Compound	Space group	Functional	Formation energy [eV atom⁻¹]	observed
SrSn2	P63/mmc	DFT (r2SCAN)	-0.51	-
tetragonal InSe	I4/mcm	DFT (r2SCAN)	-0.57	InSe (phase not stated): formation enthalpy = -28 kcal/mol (298 K)
TlOCl	Pmmn	HSE06+D3	-0.74	-
Ba4SnS4F4	I-42m	DFT (PBEsol)	-2.55	-
monoclinic AuCuH2S2	P2/c	r2SCAN+D4	-0.12	-
Na3Cu3As2	R-3m	DFT (r2SCAN)	-0.38	-
orthorhombic ordered KCd0.5Zn0.5Sb	Pmma	r2SCAN+rVV10	-0.49	-
BaAg3Sn	I4mm	DFT (r2SCAN)	-0.29	-
monoclinic Sn2BeF6	C2	r2SCAN+rVV10	-2.77	-
trigonal NH4In2I3	P3m1	DFT (r2SCAN)	-0.48	-
CrB-type AlHf	Cmcm	DFT (r2SCAN)	-0.45	formation enthalpy = -79.79 kJ/mol (direct synthesis calorimetry)
chalcopyrite Ga0.5Al0.5As	-	optB86b-vdW	-0.42	-
HfAuBe	P63/mmc	DFT (r2SCAN)	-0.39	-
hexagonal Pb2RhZr6	P-62m	DFT (r2SCAN)	-0.43	-
trigonal RuTh2I2	P-3m1	rev-vdW-DF2	-0.95	-
cubic Al2RhRu	Fm-3m	DFT (r2SCAN)	-0.99	-
LiGaTiS4	I-4	DFT (r2SCAN)	-1.20	-
tetragonal Bi2LaO4Cl	P4/mmm	r2SCAN+rVV10	-2.24	-
tetragonal V2La3N6	I4/mmm	DFT (r2SCAN)	-1.53	-
CaY2PPo2	P-3m1	r2SCAN+rVV10	-1.61	-
rhombohedral Pd3Po2	R32	DFT (r2SCAN)	-0.24	-
triclinic HgAs2Br4	P-1	r2SCAN+D4	-0.33	-
triclinic CsHIF7	P-1	DFT (r2SCAN)	-2.02	-
orthorhombic Ni2Fe3B4	Immm	DFT (r2SCAN)	-0.19	-